* Ba₄O₁₂Ru₂TaZr in R-3m, #166, -1% equibiaxial strain in (0001): r²SCAN calculated E_gap 0.0 eV
* C34H16 in P21/c, -2.25% biaxial strain in the (001) plane: RS-DDH calculated Eg (direct) 2.772 eV
* Al₃Co₂Ni₃ in P4/mmm, #123: HSE E_form -0.2 eV atom⁻¹
* BaCoNi₃O₈ in R-3m, #166, in the CaCoNi₃O₈ lattice: r²SCAN calculated E_gap 0.0 eV
* Fe₇Ni₂Pd₂Re₃ in P4mm, #99: GGA-PBEsol density of states within about 0.4 eV of the Fermi energy 1.047 states/eV per atom, spin polarization near the Fermi level -32.05 %, highest spin moment of any atom 2.807 Bohr magnetons
* AlPtRh₃ in Imm2, #44: GGA-PBEsol θD from elastic constants 387.3 K
* ZrAl3-type MnPd₃, -1.5% equibiaxial strain in (001): r²SCAN density of states within about 0.2 eV of the Fermi energy 0.704 states/eV per atom, spin polarization near the Fermi level -25.52 %, highest spin moment of any atom 4.178 Bohr magnetons, ΔE vs. the undeformed cell 3.109 meV/atom, mean biaxial stress (tension positive) -2.234 GPa; vs measured: unstrained MnPd3 (long-period Cu3Au-type superlattice, I4/mmm): ordered moment = 4.1 μB (powder, for Mn, neutron diffraction)
* CoCuIn in I4mm, #107, at a pressure of 4 GPa: GGA-PBEsol density of states within about 0.2 eV of the Fermi energy 0.650 states/eV per atom, mean carrier speed at the Fermi energy 3.032 10⁵ m/s
* C₅Hf₄W in R3m, #160: PET-OMAD-S (machine-learned potential) G_VRH 36.15 GPa, Young's modulus E in the Hill approximation 101.3 GPa, stiffness matrix element C11 235.3 GPa, stiffness matrix element C12 178.2 GPa, stiffness matrix element C13 141.4 GPa, stiffness matrix element C33 184.4 GPa
* Co₄RuZr in F-43m, #216, +1% equibiaxial strain in (001): PBEsol+DMFT largest persistent d-electron local moment in the paramagnet 0.581 Bohr magnetons, largest unscreened (instantaneous) d-shell local moment 1.565 Bohr magnetons, ratio of the quasiparticle effective mass to the band mass 1.786
* Al₆Co₂Ir₃Ni in Pm, #6: LDA magnetic moment per atom 0.0 μ_B/atom
* HfRuFeGe in F-43m: SCAN+rVV10 lowest photon energy hν with α ≥ 10 μm⁻¹ 1.374 eV, reflectance R at λ = 589 nm 52.52 %, real refractive index (589 nm) 5.602, imaginary part of the refractive index at 589 nm 1.900, real refractive index (193 nm) 1.969, imaginary part of the refractive index at 193 nm 3.019
* Ag₂BaSiSn in I4mm, #107: PET-OMat-S (machine-learned potential) E_form -0.3 eV atom⁻¹
* Cd₂N₃Ta in C2/m, #12, +2.4% [100] uniaxial strain, lateral dimensions fixed: GGA-PBEsol (remark: doubtful) reciprocal of the direction-averaged inverse hole effective mass 0.604 m_e
* Hf₂Pd₉Pt₃Sc₂ in I4/mmm, #139: GGA-PBEsol density of states within about 0.4 eV of the Fermi energy 0.488 states/eV per atom
* AgI₄V in C2, #5: MACE-MPA-0 (machine-learned potential) G_VRH 2.20 GPa, Young's modulus E in the Hill approximation 5.54 GPa, maximum zone-centre vibrational frequency of the computational cell 256.2 cm⁻¹, polycrystalline Poisson's ratio ν (Hill average) 0.259, polycrystalline longitudinal sound velocity 1.278 km/s, polycrystalline transverse sound velocity 0.730 km/s
* Ag₉Au₂Mn in P4/mmm, #123: revTPSS magnetic moment per atom 0.3 μ_B/atom
* Mg2LaSbO6 in R3: LAK mean atomic volume 12 Å³/atom
* AgPd₃Sc₂ in P4mm, #99: HSE density of states within about 0.2 eV of the Fermi energy 0.354 states/eV per atom
* Au₃Cu in Pmmn, #59, -1.6% equibiaxial strain in (001): GGA-PBEsol mean atomic volume 16 Å³/atom; vs measured: unstrained Au3Cu (Pm-3m): volume = 15.76 Å³/atom (diffraction)
* chalcopyrite CdGeP₂, +3% equibiaxial strain in (001): GLLB-SC calculated E_gap 1.3 eV; vs measured: unstrained CdGeP2 (chalcopyrite, I-42d): band gap = 1.8 eV (298 K)
* As₂BiSn in R3m, #160: rVV10 ρ 6.912 g/cm³, mean distance to the closest neighbouring atom 2.830 Å, cell parameter a 4.125 Å, c-axis lattice parameter 23.35 Å, average distance from the Bi site to its 3 nearest neighbors 2.869 Å
* Pt3Pd2Cu in P-3m1: GGA-PBEsol stiffness matrix element C33 347.9 GPa, stiffness matrix element C44 46.43 GPa, polycrystalline Poisson's ratio ν (Hill average) 0.368, polycrystalline longitudinal sound velocity 4.486 km/s, polycrystalline transverse sound velocity 2.049 km/s, θD from elastic constants 283.3 K
* AgFeSe₄Sn in Imma, #74, +2% equibiaxial strain in (001): HSE magnetic moment per atom 0.1 μ_B/atom
* TlNaBi2Ti4O12 in Amm2: DD-RSH-CAM calculated E_gap 3.7 eV
* C₅Nb₂Ta₃ in Immm, #71: LDA calculated E_gap 0.0 eV
* CsGeSb in P6₃mc, #186, in the CsSnSb lattice: GGA-PBEsol B0 14 GPa
* Rb3TaTe4 in I-43m, +1.2% biaxial strain in the (001) plane: r2SCAN+rVV10 reciprocal of the direction-averaged inverse hole effective mass 0.894 m_e
* Cd₃Mg₃S₂Se₄ in P3m1, #156: r²SCAN mean atomic volume 26 Å³/atom
* Pt₂Se₆Te in P-31m, #162: optB88-vdW (remark: doubtful: it relaxed to a cell whose proportions differ from the given one's by over 8%) G_VRH 16.86 GPa, Young's modulus E in the Hill approximation 43.19 GPa, stiffness matrix element C11 104.6 GPa, stiffness matrix element C12 36.71 GPa, stiffness matrix element C13 27.38 GPa, stiffness matrix element C33 20.88 GPa
* AsNbSn in P4/nmm, #129: SevenNet-l3i5 (machine-learned potential) mean atomic volume 20 Å³/atom
* Hf2Ag2ZnF14 in C2/m, at 5 GPa: r²SCAN mean atomic volume 13 Å³/atom